{"formula": "Bi12HfO20", "sg": "I23", "xc": "MS1", "calculated smallest direct gap [eV]": 2.980}
{"formula": "C7H4F2Se", "sg": "P21/m", "xc": "HLE17", "calculated smallest direct gap [eV]": 1.415}
{"formula": "B-O5Ta2", "case": "uniaxial [100] strain of +1.5%", "xc": "CAM-B3LYP", "calculated smallest direct gap [eV]": 7.912, "lab value": "unstrained O5Ta2 (Amm2): band gap = 4.0 eV (powder, diffuse reflectance)"}
{"formula": "BCuS2", "sg": "I-42d", "case": "ε_biax = -0.8% in the (100) plane", "xc": "HSE06", "calculated smallest direct gap [eV]": 2.711, "energy relative to the unstrained cell [meV/atom]": 1.133, "mean in-plane stress, positive in tension [GPa]": -1.492, "lab value": "BCuS2 (I-42d): optical gap = 3.61 eV (at an unstated temperature, by diffuse reflectance, on a powder)"}
{"formula": "monoclinic benzene (C6H6)", "sg": "P21/c", "xc": "rVV10", "calculated smallest direct gap [eV]": 4.168}
{"formula": "C4H6N2O4", "sg": "P-1", "case": "P = 1 GPa", "xc": "LC-ωPBE", "calculated smallest direct gap [eV]": 10.54}
{"formula": "delafossite AlCuO2", "sg": "R-3m", "case": "uniaxial [1-100] strain of +2%", "xc": "HSE06", "calculated smallest direct gap [eV]": 4.001, "energy relative to the unstrained cell [meV/atom]": 2.816, "uniaxial stress, positive in tension [GPa]": 5.473}
{"formula": "Hf2KLaO6", "sg": "Amm2", "xc": "WC", "calculated smallest direct gap [eV]": 3.726}
{"formula": "C6N4", "sg": "P21/c", "case": "ε_biax = +1.6% in the (010) plane", "xc": "r2SCAN+D3(BJ)", "calculated smallest direct gap [eV]": 2.294}
{"formula": "BiAs3Se6", "sg": "P21/m", "case": "+1.5% biaxial strain in the (001) plane, other dimensions held", "xc": "B3LYP", "calculated smallest direct gap [eV]": 1.712}
{"formula": "C6H15N3O7", "sg": "P21", "xc": "DSH", "calculated smallest direct gap [eV]": 8.781}
{"formula": "CdS", "sg": "R3m", "case": "uniaxial [1-100] strain of +1.5%", "xc": "LDA", "calculated smallest direct gap [eV]": 1.166, "lab value": "unstrained CdS (P63mc): band gap = 2.42 eV"}
{"formula": "BGeLiO4", "sg": "I-4", "xc": "GW (G0W0@PBE)", "calculated smallest direct gap [eV]": 7.791}
{"formula": "Cd4O8SiSn", "sg": "P2/m", "xc": "HSE06@PBE", "calculated smallest direct gap [eV]": 2.264}
{"formula": "LaAsO4", "sg": "I41/amd", "xc": "DD-r2SCANH", "calculated smallest direct gap [eV]": 7.525}
{"formula": "Ag3AsSe3", "sg": "R3c", "xc": "LDA", "calculated smallest direct gap [eV]": 1.143}
{"formula": "rhombohedral S", "sg": "R-3", "case": "-0.75% biaxial strain in the (11-20) plane", "xc": "HSE06+D3", "calculated smallest direct gap [eV]": 3.480, "median energy of the optical transitions [eV]": 8.574}
{"formula": "Bi2Se9Y4", "sg": "P-1", "case": "lattice parameters set to Bi2Sb4Se9 values", "xc": "evGW0@PBEsol", "calculated smallest direct gap [eV]": 2.583}
{"formula": "orthorhombic GeS", "xc": "r2SCAN+rVV10", "calculated smallest direct gap [eV]": 1.263, "lab value": "smallest direct gap = 1.7 eV (single crystal, 20 K, photoreflectance)"}
{"formula": "C6Ge6Si3Sn", "sg": "Pm", "case": "ε_biax = +2% in the (001) plane, all other strains zero", "xc": "rSCAN", "calculated smallest direct gap [eV]": 0.409}
{"formula": "SiGeS4", "sg": "I-4", "case": "-2% biaxial strain in the (100) plane", "xc": "LDA", "calculated smallest direct gap [eV]": 2.601}
{"formula": "KRb5Au2Br4", "sg": "C2/m", "xc": "DD-PBE0+SOC", "calculated smallest direct gap [eV]": 5.017}
{"formula": "CdGa4S7", "sg": "C2/c", "xc": "HSE06", "calculated smallest direct gap [eV]": 2.133}
{"formula": "CS2", "sg": "Cmce", "case": "P = 2 GPa", "xc": "HSE12s", "calculated smallest direct gap [eV]": 3.555}
{"formula": "Mo2O8Zr", "sg": "P-3m1", "case": "uniaxial [11-20] strain of +2%", "xc": "HSE06", "remark": "doubtful: the cells may differ in a second way, such as a distortion that only some of them made, so their differences needn't come from the stated change", "calculated smallest direct gap [eV]": 4.390}
{"formula": "Cu2TiSe2Te", "sg": "Imm2", "case": "-3% biaxial strain in the (001) plane", "xc": "HSE06", "calculated smallest direct gap [eV]": 1.304, "energy relative to the unstrained cell [meV/atom]": 8.835, "mean in-plane stress, positive in tension [GPa]": -1.710}
{"formula": "GeLi8O8Sn", "sg": "Amm2", "xc": "DD-RSH-CAM", "calculated smallest direct gap [eV]": 7.129, "median energy of the optical transitions [eV]": 13.99}
{"formula": "Ag6CsRbTe4", "sg": "C2/m", "case": "ε = +1.6% along [001], all other strain components zero", "xc": "mBJ", "calculated smallest direct gap [eV]": 3.022}
{"formula": "ordered Hf0.5Zr0.5O2", "sg": "Cmmm", "xc": "HSE06@PBE", "calculated smallest direct gap [eV]": 5.644}
{"formula": "C20H17ClN2O4", "sg": "P1", "xc": "LDA", "calculated smallest direct gap [eV]": 3.114}
{"formula": "C6H6N4O2", "sg": "P-1", "case": "ε_biax = +2% in the (100) plane, all other strains zero", "xc": "HISS", "calculated smallest direct gap [eV]": 4.735}
{"formula": "CF2Sc2", "sg": "R-3m", "case": "[11-20], [0001] shear strain component = +2.25%", "xc": "HSE06+D3(BJ)", "calculated smallest direct gap [eV]": 2.350}